First-principles data

In4SnO8 [C2/m]; HSE06; calculated band gap: 2.7 eV
PdPtNi8 [P4/m]; r2SCAN+rVV10; calculated band gap: 0.0 eV
VHfMoC₃ [P3̄m1]; HSE06; calculated band gap: 0.0 eV
ordered WSe₁.₅Te₀.₅ [P6̄m2]; HSE06+D3(BJ); calculated band gap: 1.0 eV
Li₃BrI₂ [Imm2]; evGW0@r2SCAN; calculated band gap: 6.9 eV
MgZn₂O₃ [P3m1], at 5 GPa; SCAN+rVV10; calculated band gap: 1.8 eV; vs observed: MgZn2O3 (alloy, P63mc): band gap 3.99 eV (film, optical transmission)
BaPdTe [Cmcm]; PBEsol; calculated band gap: 0.0 eV
CuHg₂GaSe₃S [P1]; HSE06; calculated band gap: 0.6 eV
GeS₂ [P4₂/nmc]; DD-RSH-CAM; calculated band gap: 2.8 eV; vs observed: GeS2 (amorphous, glass): optical gap 3.2 eV (approximate)
ordered Mg₀.₂Cd₀.₈Se [I4̄], on the lattice of MgCd4S5; PBEsol+D3(BJ); calculated band gap: 1.2 eV
3R-MoSSe [R3m], -1.5% biaxial strain in the (0001) plane; GW (G₀W₀@HSE06) (remark: doubtful: the step to a band edge, which was taken from another method's bands, may not hold here); calculated band gap: 1.5 eV; vs observed: MoSSe (Janus 1H monolayer, P3m1): optical gap 1.75 eV (monolayer, 77 K, photoluminescence)
TeS₂ [R3̄m]; r2SCAN+D3(BJ); calculated band gap: 0.5 eV
HgYOSe [C2], on the lattice of HgBiOSe; r2SCAN0; calculated band gap: 3.2 eV
YZn₂AlGa [F222]; HSE06; calculated band gap: 0.0 eV
SrAl2C2 [P-3m1]; LAK; calculated band gap: 0.9 eV
LaNiO2 [P4/mmm], -2% biaxial strain in the (100) plane; LDA (VWN); calculated band gap: 0.0 eV
LaYCuZn [F4̄3m]; MS2; calculated band gap: 0.0 eV
ZnSnP2 [P-4m2]; evGW@r2SCAN; calculated band gap: 1.5 eV; vs observed: ZnSnP2 (I-42d): band gap 1.45 eV (298 K)
ordered Ge₀.₄Sn₀.₆ [R3m]; LC-ωPBE; calculated band gap: 4.0 eV
Ag2CuAsTe4 [I-4], +1% biaxial strain in the (110) plane; PBEsol; calculated band gap: 0.0 eV
H4NF [P63mc], at 6 GPa; mBJ; calculated band gap: 11.5 eV
V₃Cu₂ [I4/mmm]; HSE06; calculated band gap: 0.0 eV
Sr₂Mg₂HfScAu₄ [C222], on the lattice of Sr2Mg2HfScPt4; HISS+SOC; calculated band gap: 0.0 eV
RbCu₂VS₄ [Ama2]; HISS; calculated band gap: 2.6 eV; vs observed: band gap 1.45 eV (optical measurement)
brownmillerite-type Sr₂In₂O₅, -1.2% biaxial strain in the (100) plane; PBEsol; calculated band gap: 0.9 eV
Ti₂WIn [P4/mmm]; HSE03+SOC; calculated band gap: 0.0 eV
ordered In₀.₂Ga₀.₈P [R3m], -1% uniaxial strain along [0001]; HISS; calculated band gap: 2.3 eV
CS₂ [C2/c]; rVV10; calculated band gap: 2.5 eV
ZrPtAg₂ [Cmcm]; HSE06; calculated band gap: 0.0 eV
ordered MoAs₀.₅P₀.₅ [Imm2]; HSE06; calculated band gap: 0.0 eV
GaGeS [C2/m]; rVV10; calculated band gap: 0.0 eV
Nowotny–Juza LiMgAs; PBE0@PBE; calculated band gap: 2.6 eV